Simulation summary

Calculations on Sn<sub>3</sub>MgCu<sub>2</sub>S<sub>8</sub> in R-3m, #166 with r2SCAN+rVV10 yield a bulk modulus of 79 GPa. Calculations on Ga<sub>3</sub>CuP<sub>2</sub>S<sub>2</sub> in P-4m2, #115 with DD-r2SCANH with spin-orbit coupling yield an excess of the least direct gap over the band gap by DD-r2SCANH of 0.00 eV. Calculations on Tl<sub>2</sub>Ge<sub>2</sub>O<sub>7</sub>(0 0 1) in C2/m, #12 with DFT (r2SCAN) yield an ionization potential of 7.16 eV. With DFT (r2SCAN), we obtain for K2Mg2Te3 in Cmme a volume of 37.6 Å³ per atom. Calculations on Be<sub>3</sub>TeSe<sub>2</sub> in Imm2, #44 with hybrid DFT (HSE06) yield a calculated band gap of 2.75 eV. Calculations on Mg2Al2Si6C7O3 in P-3m1 with r2SCAN+rVV10 yield a shear modulus of 162 GPa and a Young's modulus of 383 GPa. Calculations on TlGa<sub>3</sub>B<sub>4</sub>O<sub>12</sub> in P2<sub>1</sub>/c, #14 with r2SCAN+rVV10 yield a shear modulus of 90 GPa and a Young's modulus of 233 GPa. With hybrid DFT (HSE06), we obtain for WSrRaO<sub>5</sub> in Pnma, #62 a calculated least direct gap of 4.25 eV. With DFT (r2SCAN), we obtain for Sc<sub>6</sub>NaN<sub>2</sub> in P-3m1, #164 a volume of 19.5 Å³ per atom. Calculations on Zn2(AsO4)(OH) in Pnnm with DFT (r2SCAN) yield a shear modulus of 36 GPa and a Young's modulus of 95 GPa. Calculations on NpCuCsSe<sub>2</sub>S in Cmcm, #63 with hybrid DFT (HSE06) yield a calculated least direct gap of 1.74 eV and a calculated band gap with spin-orbit coupling of 1.57 eV. With r2SCAN+rVV10, we obtain for Al<sub>3</sub>InSb<sub>4</sub>(1 0 2) in I-42m, #121 an ionization potential of 5.04 eV. Calculations on AlFe<sub>4</sub>Ta<sub>3</sub>Sb<sub>2</sub> in Imm2, #44 with DFT (r2SCAN) yield a shear modulus of 111 GPa and a Young's modulus of 280 GPa. Calculations on Ca<sub>2</sub>SeS(10-14) in R-3m, #166 with r2SCAN+rVV10 yield a surface energy of 0.59 J/m². With DFT (r2SCAN), we obtain for X2-Y<sub>2</sub>SiO<sub>5</sub> a bulk modulus of 99 GPa. Experiment gives it a bulk modulus of 108 GPa (polycrystal, impulse excitation). With DFT (r2SCAN), we obtain for RuYSi in P4/nmm, #129 a shear modulus of 65 GPa and a Young's modulus of 163 GPa. Calculations on Na in P4<sub>2</sub>/mnm, #136 with DFT (r2SCAN) yield a bulk modulus of 7 GPa. When Na (Im-3m) is measured, the bulk modulus is 6.3 GPa (293 K). With DFT (r2SCAN), we obtain for the (010) surface of MnOs2 in Cmcm a surface energy of 2.83 J/m². With the study of adsorption in HSE06 (starting from r2SCAN's structures), we obtain for SiC(0 1 0) in Aem2, #39 (slab: large) an adsorption energy of H by HSE06 of -0.72 eV. Calculations on Zr<sub>4</sub>LaSbN<sub>2</sub> in Cmcm, #63 with DFT (r2SCAN) yield a density of 6.83 g/cm³, an energy above competing phases of 59 meV/atom, a cohesive energy of 6.21 eV/atom and a states at Fermi level of 0.42 per eV per atom. Calculations on Ir<sub>6</sub>Sr<sub>2</sub>NaRbSi<sub>6</sub> in P4mm, #99 with r2SCAN+rVV10 yield a density of 8.49 g/cm³, an energy above competing phases of 34 meV/atom, a cohesive energy of 5.78 eV/atom and a states at Fermi level of 0.24 per eV per atom. Calculations on Be<sub>8</sub>Zn<sub>2</sub>PoTe<sub>9</sub> in Pm, #6 with r2SCAN+rVV10 yield a shear modulus of 37 GPa and a Young's modulus of 91 GPa. Calculations on K2Au3Te3 in P63/mcm with DFT (r2SCAN) yield a calculated band gap of 0.00 eV. Calculations on Sc4VC4 in C2/m with DFT (r2SCAN) (remark: the magnetic order is undecided) yield a net moment of 0.11 μB per atom. With r2SCAN+rVV10, we obtain for rock-salt ThSe a density of 9.95 g/cm³, a cohesive energy of 6.27 eV/atom and a states at Fermi level of 0.71 per eV per atom. When it is measured, the density is 10.2 g/cm³ (NaCl type, X-ray density, X-ray diffraction). With r2SCAN, with faces that a learned potential relaxed and DFT didn't, we obtain for Pb2IrO4 in Pbam a formation energy of a 5 nm particle, from slabs that a learned potential relaxed and DFT didn't of -0.983 eV per atom. With DFT (r2SCAN), we obtain for V<sub>24</sub>Si<sub>24</sub>SbAs<sub>22</sub>Te in P4mm, #99 a volume of 14.4 Å³ per atom. Calculations on Cr<sub>3</sub>MgSe<sub>4</sub> in I4/mmm, #139 with DFT (r2SCAN) yield a shear modulus of 45 GPa and a Young's modulus of 112 GPa. With r2SCAN+rVV10, we obtain for InScMgS<sub>4</sub>(2 1 1) in P-4m2, #115 (remark: may be polar) a surface energy of 0.86 J/m². Calculations on RePtAg in P4/nmm (no spin) with DFT (r2SCAN) yield a density of 17.38 g/cm³, a cohesive energy of 5.43 eV/atom and a states at Fermi level of 0.582 per eV per atom. Calculations on CsHS<sub>4</sub> in P1, #1 with derived from HSE06, and from the study of self-trapping (r2SCAN+rVV10, with the carrier's self-interaction removed), with any spin-orbit correction yield a calculated band gap, with any spin-orbit shift, less the depth of the self-trapped hole's level of 1.42 eV. Calculations on Cu<sub>3</sub>SrO<sub>4</sub> in Cmmm, #65 with hybrid DFT (HSE06) yield a largest atomic moment of 0.69 μB, a magnetisation of 0.00 T and a lead of parallel spins over the best other order of -108 meV per magnetic atom.